Computed values

AlZn₂O₂N [No. 186] by derived from HSE06, and from the study of doping limits (r²SCAN, against HSE06's band edges) => span between the two doping limits 0.81 eV
Mn₂BaP₂ [No. 139] by r2SCAN => formation energy -1.0 eV per atom
Ti₈ScLa₇Sb₈O₄₈ [No. 149] by r²SCANh => computed band gap 4.4 eV
CdI2-type HfSe₂ by optB88-vdW => magnetic moment 0.0 μB per atom
CaSnO3 [R-3], (01-12) surface by DD-RSH-CAM, as a correction to r²SCAN => ionisation energy by DD-RSH-CAM 7.88 eV, electron affinity by DD-RSH-CAM 1.49 eV; vs experimental value: CaSnO3 (Pnma): ionisation energy 8.305 eV (film, 12 nm, in situ UPS)
AlInZnO₄ [No. 160] by r2SCAN => magnetic moment 0.0 μB per atom
Sc2BiSe [P63/mmc], (11-28) surface by r2SCAN => surface energy 0.8 J/m²
ZnYAsO [No. 129] by r²SCAN+rVV10, averaged at 300 K => mean hole mass 0.40 mₑ
Ga₂Sr₃O₆ [No. 161] by r2SCAN => density 4.70 g/cm³, energy above competing phases 19 meV/atom, cohesive energy 5.20 eV/atom
MnGeN2 [Pna21] by r2SCAN => formation energy -0.4 eV per atom
TaBe₈Cd₃₁Te₄₀ [No. 1] by HISS => computed band gap by HISS 0.82 eV
ordered Ba₀.₇₅Sr₀.₂₅La₂F₈ [No. 8], NM calculation by PBE0 => density 5.22 g/cm³